| Crystal | Symmetry | System | Theory | Remark | Result | experiment |
|---|---|---|---|---|---|---|
| (001)-oriented La2Ni3Si2 surface | #12 | 5.9 Å thick | r²SCAN+rVV10 | - | vacuum work function 3.71 eV | - |
| V5Pd | #12 | - | DFT (PBEsol) | - | lowest q = 0 optical phonon frequency ν_opt (minus sign if imaginary) 150.8 cm-1 | - |
| In2MnZr2S6 | #12 | Pb-for-In substitution, 1 of 6 replaced | DFT (LDA) | not the ground state | M_tot per cell 14 μ_B; largest local magnetic moment (spin contribution) 4.154 μ_B | - |
| In3AlP2Sb2 | #38 | neutral Al-on-In antisite defect (site 2 of 2), 32-atom simulation cell, with respect to the elemental phases | r²SCAN+SOC | doubtful: it includes the strain energy of another functional's geometry | energy of formation -0.30 eV | - |
| (10-11)-oriented Co5Te6 surface | #148 | 16.2 Å thick | DFT (r2SCAN) | - | surface energy per unit area 0.60 J/m² | - |
| (100)-oriented NiCu surface | #62 | 10.5 Å thick | DFT (r2SCAN) | - | calculated Eg 0.00 eV | - |
| Hf3ZrTi2Ag6 | #35 | - | DFT (r2SCAN) | - | V/N 18.6 Å³ per atom | - |
| Sc3SiC | Pm-3m | - | DFT (r2SCAN) | - | formation enthalpy -0.83 eV per atom | - |
| TaMoB | Cmcm | - | DFT (PBEsol) | - | V/N 12.6 Å³ per atom | - |
| (100)-oriented InGa4P4Sb surface | #44 | 7.9 Å thick | WC | doubtful: it includes the strain energy of another functional's geometry | surface energy per unit area 0.70 J/m² | - |
| SrO3 | #41 | - | MACE-MPA-0+D3(BJ) (machine-learned potential) | - | V/N 14.5 Å³ per atom | - |
| hcp Ag | - | Ta at a substitutional site, 1 of 36 replaced | DFT (LDA) | doubtful: it includes the strain energy of another functional's geometry | ΔE_sub 1.79 eV | - |
| ScInGaAlO6 | #146 | - | DFT (PBEsol) | - | compression modulus 144 GPa | - |
| MnNi6Zn | #187 | neutral Ni vacancy (site 1 of 2), 24-atom simulation cell, with respect to the elemental phases | hybrid DFT (HSE06) | doubtful: it includes the strain energy of another functional's geometry | energy of formation 1.26 eV | - |
| NbIrNiZn | I-4m2 | Al substituting for Ni, 1 in 8 | DFT (PBEsol) | - | electronic density of states near the Fermi level (within about 0.4 eV) 0.565 states/eV per atom | - |
| YMoN3 | #15 | - | DFT (PBEsol) | - | median energy of optical transitions 4.719 eV | - |
| (110)-oriented rocksalt GaN surface | - | 10.5 Å thick | DFT (r2SCAN) | - | surface energy per unit area 2.10 J/m² | - |
| CaZn2AlSi | Imm2 | - | DFT (PBEsol) | - | formation enthalpy -0.35 eV per atom | - |
| Pd5AuAl6 | #10 | In-for-Pd substitution (site 2 of 3), 1 of 20 replaced | hybrid DFT (HSE06) | - | electronic density of states near the Fermi level (within about 0.4 eV) 0.210 states/eV per atom | - |
| Ta3NbNi16Al4 | P-43m | - | DFT (PBEsol) | doubtful: the cell and its end members may not have kept one structure | mixing enthalpy with respect to F-43m NbNi4Al and F-43m TaNi4Al -0.202 meV per atom | - |
| (100)-oriented ScPd4Au3 surface | #139 | 8.2 Å thick | HISS | - | calculated Eg 0.00 eV | - |
| (100)-oriented CsCuSe surface | #63 | 10.9 Å thick | DFT (LDA) | - | calculated minimum direct energy gap 0.780 eV | - |
| Pb3SnS2Se2 | #25 | neutral S vacancy (site 1 of 2), 32-atom simulation cell, with respect to the elemental phases | DFT (r2SCAN) | - | energy of formation 2.24 eV | - |
| Ti3Rh2In3 | P-62m | Ta substituting for Ti, 1 in 9 | hybrid DFT (HSE06) | - | ΔE_sub 1.02 eV | - |
| SrCr2As2 | I4/mmm | - | DFT (PBEsol) | not the ground state | electronic density of states near the Fermi level (within about 0.4 eV) 0.879 states/eV per atom; DOS spin polarization near EF 9.62 %; largest local magnetic moment (spin contribution) 1.851 μ_B | ordered moment 1.9 μB (for Cr, give or take 0.1, at 12 K, by neutron diffraction, on a polycrystal) |
| Ta6Al7 | R-3m | (10-11) surface, 13.1 Å film | DFT (PBEsol) | - | vacuum work function 4.05 eV | - |
| (001)-oriented BaMgAg surface | #62 | 9.0 Å thick | DFT (r2SCAN) | doubtful | electronic density of states near the Fermi level (within about 0.2 eV) 0.761 states/eV per atom | - |
| In5AlAs3Sb3 | Amm2 | neutral Al-on-Sb antisite (6-fold site), 24-atom cell, from the pure elements | hybrid DFT (HSE06) | doubtful: it includes the strain energy of another functional's geometry | energy of formation 0.79 eV | - |
| KCrS2 | #164 | - | SCAN | - | net magnetization 0.75 μB per atom | - |
| (100)-oriented LuCu2Si2 surface | #139 | 7.7 Å thick | r²SCAN+SOC | - | vacuum work function 4.33 eV | - |
| SrAgVTe3 | #11 | - | r²SCAN+D3(BJ) | - | electronic density of states near the Fermi level (within about 0.4 eV) 0.502 states/eV per atom; DOS spin polarization near EF 76.12 %; largest local magnetic moment (spin contribution) 2.419 μ_B | - |
| cubic inverse perovskite Ca3SiO | - | Ge-for-Si substitution, 1 of 7 replaced | HISS | - | calculated widest gap in the density of states around EF 0.688 eV; calculated HOMO-LUMO gap 0.688 eV | undoped Ca3SiO (Pnma): band gap 0.87 eV (powder, diffuse reflectance) |